With DD-r2SCANH with spin-orbit coupling, we obtain for CsSbS₂ (P2₁/c, monoclinic) (structure relaxed with r2SCAN+rVV10) a calculated band gap of 3.17 eV.
Calculations on CsLiSO₄ (caesium lithium sulphate) (Pnma, orthorhombic) with AM05 yield a calculated band gap of 5.31 eV.
With PBEsol-1/2, we obtain for defect chalcopyrite zinc gallium selenide (geometry optimized with r2SCAN) a calculated band gap of 2.57 eV. Experimentally, it has a band gap of 2.2 eV (defect chalcopyrite, 298 K, approximate).
Calculations on Cu₄O₃ (I4₁/amd, tetragonal) with revTPSS yield a calculated band gap of 0.24 eV. As measured, Cu4O3 (I41/amd) has an optical gap of 1.37 eV (the onset of strong absorption, above a weaker tail, at room temperature, by optical absorption, on a film).
Calculations on Tl₂CdSnSe₄ (I4̄2m, tetragonal) with r2SCAN0 yield a calculated band gap of 2.12 eV. In the lab, it shows a band gap of 1.39 eV (optical).
With HSE06, changed by as much as spin-orbit coupling changes the semilocal one, we obtain for sillenite Bi₁₂GeO₂₀ (geometry optimized with r2SCAN) a calculated band gap of 3.30 eV. In experiments on Bi12GeO20 (I23), the optical gap is 3.0 eV (approximate absorption edge).
With OFR2, we obtain for defect chalcopyrite mercury thiogallate (I4̄, tetragonal) a calculated band gap of 1.75 eV. When HgGa2S4 (I-4) is measured, the band gap is 2.84 eV (single crystal, photoelectric measurements).
With RPBE, we obtain for brownmillerite-type dicalcium ferrite a calculated band gap of 0.53 eV.
Calculations on KAg₁₁V₄O₁₆ (Pbca, orthorhombic) with BLYP (remark: it relaxed far from the starting structure) yield a calculated band gap of 1.23 eV.
Calculations on perovskite BaZrS3 (Pnma) (on the r2SCAN+rVV10 structure) with QSGW with the vertex yield a calculated band gap of 2.20 eV. As measured, it has a band gap of 1.88 eV (powder, diffuse reflectance).
With r2SCAN0, we obtain for Nd₂Zr₂O₇ (neodymium zirconate) (Fd3̄m, cubic) (remark: 4f levels left out) a calculated band gap of 6.32 eV.
Calculations on sulvanite Cu3NbSe4 (P-43m) (on the r2SCAN structure) with CAM-B3LYP yield a calculated band gap of 4.84 eV. When it is measured, the optical gap is 2.17 eV (from a Tauc plot for direct transitions, at an unstated temperature, by diffuse reflectance, on a powder).
With mBJ, we obtain for orthorhombic silicon phosphide (Cmc2₁, orthorhombic) (structure relaxed with r2SCAN+rVV10) a calculated band gap of 1.71 eV. As measured, SiP (Cmc21) has a band gap of 1.71 eV.
Calculations on BiMg2VO6 (Pnma) with PBE+D3 yield a calculated band gap of 3.28 eV.
Calculations on B1 magnesia (geometry optimized with r2SCAN) with DD-r2SCANH yield a calculated band gap of 8.63 eV. As measured, it has a band gap of 7.8 eV (rock-salt, approximate).
With G0W0 from HSE06, we obtain for perite PbBiO₂Cl (geometry optimized with r2SCAN) a calculated band gap of 3.77 eV. When it is measured, the optical gap is 2.45 eV (at an unstated temperature, by diffuse reflectance, on a powder).
Calculations on Ba6BiB3S12 (P21/c) (on the r2SCAN+rVV10 structure) with B3LYP (remark: it relaxed far from the starting structure) yield a calculated band gap of 3.91 eV.
With revTPSS, we obtain for TlAgTe₂ (I4̄m2, tetragonal) a calculated band gap of 0.00 eV. Experimentally, TlAgTe2 (phase not stated) has a band gap of 0.6 eV.
With r2SCAN, we obtain for langasite-type catangasite a calculated band gap of 4.72 eV.
With r2SCAN+D3, we obtain for Pb₂V₂O₅(SeO₃)₂ (P1̄, triclinic) a calculated band gap of 2.61 eV. Measurements on Pb2V2O5(SeO3)2 (triclinic) find a band gap of 2.39 eV.
With revPBE+D3, we obtain for Cu2ZnGeSe4 (I-4) a calculated band gap of 0.09 eV. As measured, Cu2ZnGeSe4 (I-4) has a band gap of 1.38 eV (powder, diffuse reflectance).
Calculations on ThOSe (thorium oxyselenide) (P4/nmm, tetragonal) (geometry optimized with r2SCAN) with DD-r2SCANH with spin-orbit coupling yield a calculated band gap of 1.72 eV. In the lab, it shows a band gap of 1.65 eV (single crystal, single-crystal optical absorption).
With HISS, we obtain for Ba2GdInSe5 (Cmc21) (on the r2SCAN+rVV10 structure) a calculated band gap of 2.36 eV. Measurements on it find a band gap of 2.24 eV (diffuse reflectance).
Calculations on Sb5O7I (P21/c) (on the r2SCAN+rVV10 structure) with r2SCAN with spin-orbit coupling yield a calculated band gap of 2.82 eV. In experiments on it, the optical gap is 3.3 eV (2MC, single crystal, 298 K, optical absorption edge).